DFT results

Within MACE-MPA-0+D3(BJ) (machine-learned potential), BaSr2Hf3O9 in P4/mmm, No. 123 (remark: without LO-TO splitting) is found to have a top zone-centre optical mode of 823 1/cm.
Within BLYP, GaP in P63mc (on the lattice of InP) (remark: without LO-TO splitting) is found to have a top zone-centre optical mode of 251 1/cm. In the lab, unstrained GaP (zinc blende, F-43m) shows a highest zone-centre phonon of 367 cm⁻¹ (Raman spectroscopy).
Within DFT (PBEsol), V6GaGe in Pm-3, No. 200 (+2% biaxial strain in the (001) plane) is found to have a DOS within ~0.2 eV of EF of 1.513 states/eV per atom, a largest on-site spin moment of 0.000 Bohr magnetons, an energy relative to the unstrained structure of 5.334 meV/atom and a mean biaxial stress (tension positive) of 4.514 GPa.
Within rSCAN, RhNi2Cu in Cmmm (remark: doubtful) is found to have a degree of spin polarisation around EF of -47.29 %.
Within DFT (LDA), Hg2SSe in Cm, No. 8 is found to have a V/N of 26 Å^3/atom.
wurtzite InN in P6_3mc, No. 186 (-2.4% biaxial strain in the (11-20) plane) was studied in DFT (PBEsol), where its softest optical mode frequency at q = 0 (negative if unstable) equals 80.76 1/cm.
Within PW91, Ge2Si in I4/mmm is found to have a formation energy of 0.4 eV per atom.
A sheet of Sn2STe (+4% biaxial strain in its plane) was studied in DFT (PBE), where its CBM depth below vacuum equals 3.6 eV.
zinc-blende InP in F-43m (+1% biaxial strain in the (001) plane) was studied in Vashishta (force field) (remark: without LO-TO splitting), where its top zone-centre optical mode equals 314 1/cm. Experiment gives unstrained InP (zinc blende (B3), F-43m) a highest zone-centre phonon of 306.9 cm⁻¹ (confocal micro-Raman).
GaBNP in P3m1 was studied in PBE0@PBE, where its calculated E_gap equals 1.9 eV.
Within SevenNet-l3i5 (machine-learned potential), simple cubic Bi in Pm-3m, No. 221 (started as Pm-3m) is found to have a V/N of 35 Å^3/atom. When Bi (R-3m) is measured, the volume is 35.38 Å³/atom (diffraction).
Within PBEsol+U, Li2H2OS in Pm is found to have a conduction-band effective mass of 0.51 mₑ.